DFT results

r2SCAN+rVV10 gives TlInSe2 (thallium indium diselenide) [P63/mmc, no. 194] a volume per atom of 26.7 Å³ per atom. In the lab, TlInSe2 (I4/mcm) shows a volume of 27.90 Å³/atom (diffraction).

r2SCAN predicts that H3LuRu [Pm-3m, no. 221] has a formation energy of -0.45 eV/atom.

phonons alone in PBEsol, at 300 K predicts that ordered W0.25Mo0.75C [P-6m2, no. 187] has an electron λ_mfp(300 K) of 22.9 nm.

r2SCAN predicts that AuC3N3Zn [Aem2, no. 39] (remark: without LO-TO splitting) has an ω_max(Γ) of 2284 1/cm.

r2SCAN+D4 gives AuClS [P21/c, no. 14] (remark: without LO-TO splitting) an ω_max(Γ) of 378 1/cm.

r2SCAN gives inverse perovskite lithium barium hydride a volume per atom of 12.8 Å³ per atom.

r2SCAN, from the optical spectrum gives GaLiPd [F-43m, no. 216] a conduction-electron plasma energy of 6.69 eV.

r2SCAN predicts that TaTc3WZr [P3m1, no. 156] has a r2SCAN resistivity of a square wire of width 8 nm at 300 K of 18.3 uOhm cm.

r2SCAN predicts that infinite-layer FeO2Sr has a calculated density of 5.31 g cm⁻³, a formation energy with respect to competing phases of 71 meV/atom and a cohesive energy of 5.28 eV/atom.

r2SCAN+D4 predicts that BiCI2Y [P3m1, no. 156] has a formation energy of -0.46 eV/atom.

r2SCAN gives Al16Ir7Li6 [Fm-3m, no. 225] an energy width of the hyperbolic regime of 0.00 eV, a metric chroma (C*) of 24, a perceptual lightness L* of 74, an a* of 4, a color coordinate b* of 24 and a minimum plasma frequency over polarization directions of 3.25 eV.

r2SCAN predicts that ordered CaMg1.5Hg1.5 [P63/mcm, no. 193] (spin-restricted) has a formation energy of -0.28 eV/atom.

r2SCAN gives Mg2Rh [I4/mmm, no. 139] a calculated band gap Eg of 0.00 eV.

r2SCAN+rVV10 gives Br4Cl2Cs2HgTl [I4/mmm, no. 139] a formation energy of -1.33 eV/atom.

r2SCAN gives Na2Zn5Sc2S9 [P3m1] a net magnetization of 0.00 μB/atom.

r2SCAN, from the Fermi surface predicts that AsMnRh [P-62m, no. 189] has an average plasma frequency of 2.43 eV.

r2SCAN gives Ra2MgF6 [P-3m1] an ion-clamped dielectric constant of 2.49, a wavenumber of the lowest optical phonon at the Γ point of 81 1/cm and a highest phonon frequency at Γ with the non-analytical term correction of 507 1/cm.

DD-r2SCANH with spin-orbit coupling gives BeGeO4Pb [I-4, no. 82] a calculated band gap Eg of 5.07 eV.

r2SCAN+rVV10, from the Fermi surface gives PdS6Ta2 [C2/m, no. 12] an average plasma frequency of 0.80 eV.

r2SCAN+rVV10 predicts that GaSbTeZn [R3m, no. 160] has a calculated density of 5.54 g cm⁻³, a cohesive energy of 2.71 eV/atom and a Fermi-level density of states of 0.107 per eV per atom.

r2SCAN+rVV10 gives Mg2ScNbO6 [R3] a volume per atom of 10.9 Å³ per atom.

r2SCAN+rVV10 predicts that BrSY [Pmmn, no. 59] (remark: without LO-TO splitting) has an ω_max(Γ) of 313 1/cm.

r2SCAN predicts that Ba(OH)Cl (barium hydroxide chloride) [P63mc, no. 186] has an ion-clamped dielectric constant of 2.68.

HSE06 gives BBr6Cs2I [C2/c, no. 15] a calculated Eg (direct) of 3.61 eV.